First-principles data

[r2SCAN] SrTiCu (Imma, No. 74): cell volume per atom = 22.7 Å^3/atom
[r2SCAN+rVV10] BaSn2S2 (P-3m1, No. 164): cell volume per atom = 34.4 Å^3/atom
[r2SCAN] Cr2Ga3Si (P4mm, No. 99): cell volume per atom = 15.5 Å^3/atom
[r2SCAN] TiCo5Bi (P63mc): cell volume per atom = 13.8 Å^3/atom
[r2SCAN] Sr2GaRu2VO10 (P1, No. 1): cell volume per atom = 13.0 Å^3/atom
[r2SCAN] VWNi2 (P-1): cell volume per atom = 12.4 Å^3/atom
[r2SCAN+rVV10] SbS2F6 (C2, No. 5): cell volume per atom = 15.5 Å^3/atom
[r2SCAN] BaZn3O4 (P2_1, No. 4): cell volume per atom = 14.1 Å^3/atom
[r2SCAN] MgTi2Se3 (P63/mmc): cell volume per atom = 19.5 Å^3/atom
[r2SCAN+U+rVV10] LiFe3O2Cl6 (P-3m1, No. 164): cell volume per atom = 18.6 Å^3/atom
[r2SCAN+rVV10] InSbO3 (P2_1, No. 4): cell volume per atom = 15.0 Å^3/atom
[r2SCAN+U] CoFe3In4O12 (P6_3/mmc, No. 194): cell volume per atom = 11.7 Å^3/atom
[r2SCAN+rVV10] CuHfTaTe5 (P2_1/m, No. 11): cell volume per atom = 28.0 Å^3/atom
[r2SCAN] Mg2O (P-3m1, No. 164): cell volume per atom = 13.4 Å^3/atom
[r2SCAN] Th3Ir2Ga2 (Immm, No. 71): cell volume per atom = 23.2 Å^3/atom
[optB86b-vdW] Tl2Au4Se3 (Pmmn, No. 59): cell volume per atom = 25.4 Å^3/atom
[r2SCAN] YCuZnAs2 (P3m1, No. 156): cell volume per atom = 19.5 Å^3/atom
[B3LYP] Rh2WO6 (P42/mnm): cell volume per atom = 11.0 Å^3/atom
[r2SCAN] TaNb2C3 (P63/mmc), no spin: cell volume per atom = 11.2 Å^3/atom
[r2SCAN+rVV10] AgCuPO4 (C2/m, No. 12): cell volume per atom = 12.0 Å^3/atom; vs experimental value: AgCuPO4 (P21/c): volume = 11.65 Å³/atom (293 K, diffraction)
[r2SCAN] SrSb2Te4 (P2_1/m, No. 11): cell volume per atom = 37.7 Å^3/atom
[r2SCAN] Si4C4HCl (P3m1): cell volume per atom = 11.4 Å^3/atom
[r2SCAN+rVV10] Cu3VS3 (P63/mmc): cell volume per atom = 16.6 Å^3/atom
[r2SCAN+U] BaCoInO4 (P2_1, No. 4): cell volume per atom = 14.2 Å^3/atom